{"formula": "HfSnS4(1 1 0) slab", "sg": "Imma", "case": "film thickness 7.8 Å", "xc": "DFT (PBE)", "surface energy γ [J m-2]": 0.35}
{"formula": "ordered Hf0.8Zr0.2C", "sg": "Immm", "xc": "DFT (r2SCAN)", "atomic volume [Å3/atom]": 12.6}
{"formula": "CaMgZn4As4", "sg": "P-1", "case": "neutral Cu interstitial, 30-atom cell, from the pure elements", "xc": "DFT (r2SCAN)", "remark": "doubtful: it includes the strain energy of another functional's geometry", "defect formation energy [eV]": 1.88}
{"formula": "Au2AgSn", "sg": "Cmcm", "case": "(010) surface, 10.2 Å film", "xc": "DFT (PBEsol)", "remark": "doubtful", "N(E) within ~0.2 eV of EF [states/eV per atom]": 0.374}
{"formula": "PdSeO3", "sg": "P21/m", "case": "sheet, 1 layer", "xc": "DFT-LDA", "calculated electronic band gap [eV]": 1.02, "observed": "PdSeO3 (P21/m): optical gap 2.71 eV (nanostructure, 2 layers, UV-vis absorption)"}
{"formula": "zinc-blende SiGe", "sg": "F-43m", "xc": "DFT (r2SCAN)", "remark": "doubtful: it includes the strain energy of another functional's geometry", "ΔHf [eV atom⁻¹]": 0.03}
{"formula": "cesium aluminate", "sg": "I41/amd", "case": "Al-site Hg, -1% biaxial strain in the (001) plane, 1/8 doping", "xc": "LAK", "total spin magnetic moment of the cell [μ_B]": 1, "maximum atom-resolved spin moment [μ_B]": 0.144}
{"formula": "tellurium disulfide", "sg": "C2", "xc": "PBE+D3(BJ)", "ΔHf [eV atom⁻¹]": -0.04}
{"formula": "Li2MgMn3O8", "sg": "R-3m", "case": "neutral Mg-on-Mn antisite, 56-atom cell", "xc": "DFT (PBE)", "total spin magnetic moment of the cell [μ_B]": 31, "maximum atom-resolved spin moment [μ_B]": 2.430}
{"formula": "TiW4", "sg": "C2/m", "case": "(100) surface, 12.8 Å film", "xc": "DFT (PBE)", "vacuum work function [eV]": 4.41}
{"formula": "Zn2CdO3", "sg": "Cmc21", "xc": "DFT (PBE)", "calculated minimum direct band gap [eV]": 0.283}
{"formula": "Hf2ZrWC4(0 1 0) slab", "sg": "C2/m", "case": "film thickness 6.4 Å", "xc": "DFT (r2SCAN)", "vacuum work function [eV]": 3.58}
{"formula": "ordered Al0.5In0.5Sb", "sg": "P-4m2", "xc": "DFT (r2SCAN)", "mixing energy relative to InSb and AlSb in the F-43m structure [meV per atom]": 8.615}
{"formula": "rock-salt MnO", "sg": "Fm-3m", "case": "(001) surface, 17.4 Å film", "xc": "DFT (PBEsol)", "remark": "not the ground state", "net magnetic moment μ [μ_B/atom]": 2.28}
{"formula": "ZnGePAs", "sg": "R3m", "case": "Zn-site Al, 25% Al-doped", "xc": "DFT (PBE)", "N(E) within ~0.4 eV of EF [states/eV per atom]": 0.234}
{"formula": "Sn2TiO4", "sg": "P42/mbc", "case": "Ti-site Bi, 1/4 substitution", "xc": "DFT (PBEsol)", "remark": "doubtful", "total spin magnetic moment of the cell [μ_B]": 0.345, "maximum atom-resolved spin moment [μ_B]": 0.039}